DFT-r2SCAN gives NbW3Co4Ge4 (Pm, monoclinic) a density of states within about 0.4 eV of the Fermi energy of 0.636 states/eV per atom.

DFT-r2SCAN predicts that RuFeIr3(001) (C2/m, monoclinic) (film thickness 10.2 Å) (remark: doubtful) has a density of states within about 0.2 eV of the Fermi energy of 0.949 states/eV per atom, a DOS spin polarization near E_F of -7.10 % and a largest atomic spin magnetic moment of 2.874 μ_B.

PBEsol+DMFT gives Ti2MnFeRh2Al2 (P-4m2, tetragonal) a maximum PM-phase persistent d-shell moment of 1.244 μ_B and a maximum instantaneous local moment of a d shell of 2.180 μ_B.

PET-OMat-S (machine-learned potential) gives CsAg3Se2 (C2/m, monoclinic) a volume of 27 Å^3/atom. In the lab, CsAg3Se2 (C2/m) shows a volume of 26.02 Å³/atom (diffraction).

HSEsol predicts that a neutral Nb vacancy (site 2 of 2) in Ti5Nb3C4 (Cm) (24-atom cell) has a density of states within about 0.4 eV of the Fermi energy of 0.393 states/eV per atom.

DFT-HSE06 predicts that Al6PAs5(010) (Cm, monoclinic) (film thickness 6.0 Å) has a CBM depth below vacuum of 4.9 eV.

DFT-r2SCAN predicts that VFe2Pd6(001) (Fmmm, orthorhombic) (film thickness 11.5 Å) (remark: doubtful) has a WF of 4.7 eV.

DFT-PBEsol predicts that GdPd2Si3 (P6/mmm) has an elastic stiffness c13 of 90.77 GPa, an elastic stiffness c33 of 273.1 GPa, an elastic stiffness c44 of 34.70 GPa, a Γ-point frequency of the computational cell's topmost phonon branch of 403.4 cm-1, a largest atomic spin magnetic moment of 6.908 μ_B and a Poisson's ratio (Hill) of 0.367.

DFT-r2SCAN predicts that Cs2InBr5 (P4/mmm, tetragonal) has a calculated energy gap of 2.3 eV.

r2SCAN+D3(BJ) gives SbAs3Ag4Se8 (R-3m, rhombohedral) a heat of formation of -0.1 eV/atom.

DFT (LDA) gives Sr2GeNAs(010) (P2_1/m, monoclinic) (film thickness 5.9 Å) (remark: doubtful: it includes the strain energy of another functional's geometry) a specific surface energy of 0.8 J m⁻².

DFT-r2SCAN predicts that the neutral O(i) defect in Fr2Na3Br5 (C2/m, monoclinic) (supercell size: 30 atoms) has a maximum atomic displacement in the host lattice of 0.183 Å.

DFT-r2SCAN gives PdPt2Si2 (P4/mbm) a heat of formation of -0.5 eV/atom.

PET-MAD-S 1.6 (machine-learned potential) gives the neutral V(Ag) defect (site 5 of 7) in Au3Ag7In2 (P3m1, trigonal) (48-atom supercell, referenced to the pure elements) an energy of formation of 0.8 eV.

rev-vdW-DF2 predicts that Mg2YAg (F-43m, cubic) has a density of states within about 0.2 eV of the Fermi energy of 0.630 states/eV per atom and an average band velocity magnitude at E_F of 4.175 10⁵ m/s.

SevenNet-0 (machine-learned potential) gives the S(O) defect in CaScAsO (Pmma, orthorhombic) (1 out of 8) a ΔE_sub of 3.1 eV.